compound  symmetry  case  theory  remark  result  expt.
SnNb3  No. 221  under +2.4% shear between [001] and [110]  PET-MAD-S 1.6 (machine-learned potential)  -  ΔE vs. the undeformed cell 2.249 meV per atom; tangential stress 1.667 GPa  -
Zr3SiO4  Imm2  -  DFT (PBE)  -  formation enthalpy -2.15 eV/atom  -
Zr3TiN4  Pmmm  +1.6% biaxial strain in the (010) plane, other dimensions held  DFT-LDA  -  electronic DOS in a window of about ±0.2 eV centered on the Fermi energy 0.386 states/eV per atom  -
PtSn2S5Se  No. 156  -  rev-vdW-DF2  -  electron effective mass m* 0.38 m_0  -
Sn2Hg2S3Te  No. 47  -  DFT (PBE)  -  mass per unit volume 7.149 g/cm^3; ⟨d_NN⟩ 2.857 Å; unit-cell parameter a 4.078 Å; unit-cell edge length b 6.024 Å; length of lattice vector c 8.154 Å; mean Hg-site bond distance (CN = 6) 2.929 Å  -
FeAu  No. 166  -  DFT (PBEsol)  -  electronic DOS in a window of about ±0.2 eV centered on the Fermi energy 0.901 states/eV per atom; average Fermi velocity 3.794 10⁵ m/s; spin polarization around the Fermi energy -68.08 %; highest spin moment of any atom 2.799 μB  FeAu (P4/mmm): ordered moment 2.5 μB (film, for Fe)
CrMoW2C4  No. 25  -1.5% (001) biaxial strain  MACE-MPA-0 (machine-learned potential)  -  V/N 9.7 A^3/atom  -
Bi4SSe3Te2  -  sheet  PBE0@PBE  -  calculated bandgap 1.87 eV  -
AgK5S3  No. 189  +1.5% (0001) biaxial strain  DFT (PBEsol)  -  unit-cell parameter a 8.589 Å; length of lattice vector c 4.649 Å; mass per unit volume 2.233 g/cm^3; ⟨d_NN⟩ 2.872 Å; shortest center-to-vertex distance in the K coordination polyhedron 3.065 Å; longest K bond length in the first coordination shell 3.334 Å  -
ZrS2  -  2D sheet, under an in-plane biaxial strain of +1%  DFT-LDA  -  ΔE vs. the undeformed cell 2.255 meV per atom; mean in-plane 2D stress (positive = tensile) 0.944 N/m  -
SnPdCuAg  No. 6  +2.4% (100) biaxial strain  r2SCAN meta-GGA  -  unit-cell parameter a 4.879 Å; unit-cell edge length b 4.629 Å; length of lattice vector c 5.876 Å; mass per unit volume 9.924 g/cm^3; ⟨d_NN⟩ 2.764 Å; shortest center-to-vertex distance in the Cu coordination polyhedron 2.740 Å  -
Ge4SSe3  No. 6  +3.6% [100] uniaxial strain, lateral dimensions fixed  DFT-LDA  -  ΔE vs. the undeformed cell 3.274 meV per atom; applied uniaxial stress (σ > 0 for tension) 1.577 GPa  -
CuNb  No. 166  -  LDA+SOC  -  electronic DOS in a window of about ±0.2 eV centered on the Fermi energy 0.899 states/eV per atom  -
CoSnH3  No. 63  -  DFT (PBE)  -  V/N 11.1 A^3/atom  -
TaSe2  -  sheet, on the lattice of TaS2  DFT (PBE)  without LO-TO splitting  ω_max(Γ) 271 cm⁻¹  -
sulvanite-type TaCu3Se4  No. 215  +0.8% uniaxial deformation along [111]  DFT (PBEsol)  -  V/N 22.0 A^3/atom  -
HgCdBr4  No. 115  +1% (001) biaxial strain  PBE+D3(BJ)  without LO-TO splitting  ω_max(Γ) 185 cm⁻¹  -
defect chalcopyrite CdAl2S4  I-4  -  r2SCAN meta-GGA  -  electron effective mass m* 0.29 m_0  -
LuYSi2O7  No. 5  -  MACE-MPA-0 (machine-learned potential)  without LO-TO splitting  ω_max(Γ) 1039 cm⁻¹  -
SiH  No. 164  under biaxial strain of -3% in the (0001) plane, other dimensions fixed  r2SCAN+D3(BJ)  -  calculated smallest direct gap 2.516 eV  -
SnCu6Ge  No. 25  +1.6% [010] uniaxial strain, lateral dimensions fixed  DFT (PBE)  -  electronic DOS in a window of about ±0.2 eV centered on the Fermi energy 0.268 states/eV per atom; ΔE vs. the undeformed cell 1.370 meV per atom; applied uniaxial stress (σ > 0 for tension) 2.098 GPa  -
SnPtMgLi  No. 216  -  vdW-DF-cx  -  V/N 17.1 A^3/atom  volume 16.36 Å³/atom (diffraction)
NbW2Mo  C2/m  C2/m order with 44% unlike pairs  DFT (PBEsol)  -  formation enthalpy -0.07 eV/atom  -
CdAs2O6  P-31m  +3% biaxial strain in the (0001) plane  HSE06+D3(BJ)  -  calculated smallest direct gap 3.498 eV  -
NbGaTe2  No. 164  lattice fixed to that of ScNbTe2  optB86b-vdW  -  electronic DOS in a window of about ±0.2 eV centered on the Fermi energy 0.398 states/eV per atom; average Fermi velocity 3.891 10⁵ m/s  -
D022 Al3Ta  -  -  r2SCAN meta-GGA  without LO-TO splitting  ω_max(Γ) 369 cm⁻¹  -
B2AsSb  No. 156  -2.4% (0001) biaxial strain  PET-OMAD-S (machine-learned potential)  -  frequency of the lowest Γ-point optical mode (negative values denote imaginary frequencies) 100.5 cm⁻¹  -
Ni2PdSi3  No. 99  -  MACE-MPA-0 (machine-learned potential)  -  formation enthalpy -0.43 eV/atom  -
Ba3ZrTi2O9  Amm2  -  DFT (PBEsol)  -  calculated smallest direct gap 2.232 eV  -
hexagonal diamond Si  P63/mmc  -  GFN1-xTB (tight binding)  -  calculated bandgap 0.47 eV  band gap 1.2 eV (4-layer polytype, optical transmission)
NaMoCs2F6  No. 225  +2.4% (111) biaxial strain  PET-OMat-S (machine-learned potential)  without LO-TO splitting  ω_max(Γ) 462 cm⁻¹  -
GaAlIn2SSe3  No. 156  -1.6% uniaxial deformation along [1-100]  PET-MAD-S 1.6+D3(BJ) (machine-learned potential)  -  V/N 25.9 A^3/atom  -